BaSb2Te4, sheet, on the lattice of PbSb2Te4
functional: r2SCAN
ionization energy: 5.35 eV

orthorhombic In4PAsSb2 (Pmm2)
functional: PET-OMat-S (machine-learned potential)
formation energy: -0.14 eV per atom

tetragonal manganese(IV) oxide (P42nm), +1% uniaxial deformation along [110], cell otherwise fixed
functional: PBE
largest spin moment on one atom: 2.222 μB
energy relative to the unstrained cell: 1.314 meV/atom
uniaxial stress, positive in tension: 4.396 GPa
expt.: unstrained MnO2 (rutile, P42/mnm): ordered moment 2.34 μB (for Mn, neutron scattering)

orthorhombic Fe4Ni (Fmmm), under biaxial strain of +1% in the (001) plane
functional: PBEsol
lattice constant a: 2.858 Å
lattice constant b: 3.949 Å
lattice constant c: 19.42 Å
density: 8.546 g/cm³
mean distance to the nearest neighbour: 2.408 Å
shortest distance from Fe to its first shell of neighbours: 2.404 Å

cubic MgIr2O4 (Fd-3m), ε_biax = +3% in the (001) plane, all other strains zero
functional: PBEsol
remark: without LO-TO splitting
highest zone-center phonon: 519 cm⁻¹

hexagonal AlPN2 (P-6m2)
functional: PBE+D3(BJ)
remark: doubtful
mean Fermi velocity: 4.836 10⁵ m/s

Y2O2Te (I4/mmm)
functional: HSE06
calculated smallest direct gap: 3.113 eV

orthorhombic TaNbN2 (Pmm2), P = 10 GPa
functional: PBE
calculated band gap: 0.00 eV